Within GGA-PBE, PdNiZn2 in P4/mmm, No. 123 (ε_[110] = -0.8%, uniaxial) is found to have a strain averaged over the two transverse directions of 0.327 %. Ta2NbN3 in P-6, No. 174 was studied in GGA-PBEsol, where its volumetric mass density equals 12.22 g/cm^3, its ⟨dNN⟩ equals 2.074 Å, its lattice constant a equals 5.187 Å, its unit-cell edge length c equals 2.896 Å and its ⟨d⟩ from the Nb site to its 6 NNs equals 2.165 Å. Within r²SCAN, In2AlAs3 in I-4m2, No. 119 ([110] axis strained by -3%, remaining dimensions unchanged) is found to have a minimum optical phonon frequency ω_min at the Γ point (imaginary modes negative) of 50.79 cm-1. Within SevenNet-0 (machine-learned potential), tantalum(IV) carbide (TaC) in P63/mmc, No. 194 (starting prototype: wurtzite) is found to have an average volume per atom of 13 Å³ per atom. In the lab, TaC (Fm-3m) shows a volume of 11.04 Å³/atom (diffraction). Within GGA-PBEsol, ordered CsZnCl1.5Br1.5 in P-6m2, No. 187 is found to have a calculated Eg (direct) of 3.393 eV. Within GGA-PBE, ordered ZrGe0.5Si0.5O4 in R3m, No. 160 (at p = 6 GPa) is found to have a relative volume variation of -5.410 %. Within PBE+D3(BJ), bulk Janus 3R-MoSSe (ε_[11-20] = -1%, uniaxial) is found to have a unit-cell edge length c of 18.43 Å, a volumetric mass density of 6.294 g/cm^3, a ⟨dNN⟩ of 2.439 Å, a minimum first-shell distance around S of 2.398 Å, a first-shell S bond distance (max.) of 2.405 Å and a strain averaged over the two transverse directions of 0.222 %. Within AM05, Ti2NbVS8 in Pmmm, No. 47 is found to have a calculated band-gap energy of 0.0 eV. Within GGA-PBE, BaSrHf2O6 in P4/mmm (remark: doubtful) is found to have a directionally averaged hole effective mass (harmonic mean) of 1.204 m0. GaAlP2 in P-4m2 (on the lattice of GaAlAs2) was studied in GGA-PBE, where its ⟨dNN⟩ equals 2.482 Å and its ⟨d⟩ from the P site to its 4 NNs equals 2.486 Å. Within GGA-PBE, Ni2InSb in P21, No. 4 (at p = 16 GPa) is found to have a first-shell In bond distance (max.) of 3.117 Å and a relative volume variation of -11.46 %. IrPd3Si4 in Pm was studied in GGA-PBE, where its minimum first-shell distance around Pd equals 2.423 Å and its first-shell Pd bond distance (max.) equals 2.953 Å.